Simulation summary

Al6PAs5 (Cm); r2SCAN; Al-site bond length averaged over the 4 nearest neighbours 2.444 Å
Sc4AlN5 (R-3m), biaxial ε∥ = +1.2%, (0001) plane; PBEsol; strain-induced change in total energy 4.678 meV atom⁻¹; mean biaxial stress (tension positive) 5.929 GPa
PtIr (P-3m1); PBEsol; cell volume per atom 15 Å³ per atom
Pt3Fe (Pm-3m), with the lattice vectors of Co3Fe; PET-OMat-S (machine-learned potential); lowest optical phonon frequency at Γ (imaginary shown as negative) 202.4 cm^-1
orthorhombic tridymite (SiO2) (C2221), +1.12% shear strain between [001] and [010]; Vashishta (force field); strain-induced change in total energy -4.067 meV atom⁻¹; τ 0.993 GPa
PtWS4 (P2/m); PBE; D(E) averaged from about 0.2 eV below to about 0.2 eV above EF 0.472 states/eV per atom
cubic STO (Pm-3m); LDA; K0 201 GPa; vs experiment: bulk modulus = 174.1 GPa (perovskite, cubic, 298 K, adiabatic, from single-crystal elastic constants, ultrasonic pulse)
MoPt2Si3 (Pmc21), -1.5% uniaxial strain along [001]; PBEsol; D(E) averaged from about 0.4 eV below to about 0.4 eV above EF 0.203 states/eV per atom; strain-induced change in total energy 3.503 meV atom⁻¹; uniaxial tensile stress (negative in compression) -5.052 GPa
TaWCu6 (P4/mmm); PET-OMat-S (machine-learned potential); cell volume per atom 14 Å³ per atom
Ga3AlP3As (R3m), biaxial ε∥ = +3%, (0001) plane; PET-OMAD-S+D3(BJ) (machine-learned potential); cell volume per atom 21 Å³ per atom
silicon carbide (R-3m), +1.6% uniaxial deformation along [11-20], cell otherwise fixed; PBE; lowest optical phonon frequency at Γ (imaginary shown as negative) 198.2 cm^-1
CuPt-ordered Ga2PAs (R3m), uniaxial strain ε = +1.5% along [11-20]; PBEsol+D3(BJ) (remark: without LO-TO splitting); highest Γ-point phonon frequency 364 cm^-1
CoPb2TeO6 (Fm-3m); PBE (remark: not the ground state); net magnetic moment μ 0.3 μB per atom
CoFe (Pmm2), -3% biaxial strain in the (001) plane, other dimensions held; PBEsol; mean nearest-neighbour distance 2.345 Å; distance from cobalt to the closest atom in its first coordination shell 2.345 Å; largest Co–ligand distance in the first coordination shell 2.414 Å
PbCd6HgSe8 (Pm), biaxial ε∥ = +1%, (001) plane; LDA; strain-induced change in total energy 1.148 meV atom⁻¹; mean biaxial stress (tension positive) 0.641 GPa
ZrTiN2O (Cm), uniaxial strain ε = -1.6% along [100]; PBEsol; largest Zr–ligand distance in the first coordination shell 2.410 Å; average transverse strain 0.641 %
MgZnO2 (P3m1); HSE06+D4; theoretical direct band gap 3.078 eV; vs experiment: MgZnO2 (alloy, P63mc): band gap = 4.5 eV (film)
La2Lu2N3F3 (Pm), biaxial ε∥ = -1%, (001) plane; r2SCAN; electron effective mass m* 0.78 m_e
W3Cr3Ga2 (Pmm2); optB88-vdW; D(E) averaged from about 0.2 eV below to about 0.2 eV above EF 0.641 states/eV per atom
ScTaB2 (Pmn2_1), +1.5% uniaxial deformation along [010], cell otherwise fixed; LDA; D(E) averaged from about 0.2 eV below to about 0.2 eV above EF 0.527 states/eV per atom
titanium orthosilicate (F-43m), at a pressure of 4 GPa; GW (G0W0 from PBE); theoretical VBM–CBM gap 7.2 eV
GeSi3 (R3m); PBE; theoretical direct band gap 1.134 eV
Ti2NbVO8 (Cmm2), uniaxial strain ε = +1.2% along [010]; PBE (remark: doubtful: the average over energy may be far from the value at the Fermi level itself, and can even change the other way); D(E) averaged from about 0.4 eV below to about 0.4 eV above EF 0.371 states/eV per atom; spin polarisation near the Fermi level 81.32 %
Cu3In2AlO6 (C2/m), +3% biaxial strain in the (001) plane, other dimensions held; PBEsol; theoretical direct band gap 0.926 eV
cubic cadmium telluride; PBEsol; G_VRH 14.09 GPa; Hill-averaged Young's modulus 38.00 GPa; νH 0.348; polycrystalline longitudinal sound velocity 3.224 km/s; isotropic aggregate VS 1.557 km/s; Debye temperature derived from elastic moduli 160.4 K; vs experiment: shear modulus = 14.2 GPa, Young's modulus = 38.4 GPa, Poisson's ratio = 0.41 (zincblende), longitudinal speed of sound = 3.08 km/s, transverse speed of sound = 1.7 km/s (zincblende, 300 K), Debye temperature = 163 K (sphalerite, 0 K)
In3AlP2As2 (Cm), biaxial ε∥ = +1.5%, (100) plane; CHGNet 0.3.0 (machine-learned potential); strain-induced change in total energy 1.489 meV atom⁻¹; mean biaxial stress (tension positive) 0.675 GPa
TaWS2Se2 (P3m1); PET-OMat-S (machine-learned potential) (remark: doubtful: it includes the strain energy of another functional's geometry); heat of formation -0.8 eV/atom
ilmenite-type manganese metagermanate, -3.6% uniaxial deformation along [0001], cell otherwise fixed; PBEsol; net magnetic moment μ 0.0 μB per atom
WReO6 (Fm-3m); PBE; D(E) averaged from about 0.2 eV below to about 0.2 eV above EF 0.166 states/eV per atom
HfTaNbN3 (Cm); PBE; heat of formation -1.3 eV/atom
CoNi2Al (R3m); PBE; cell volume per atom 12 Å³ per atom
Ga4As3Sb (Pmm2); r2SCAN; heat of formation -0.4 eV/atom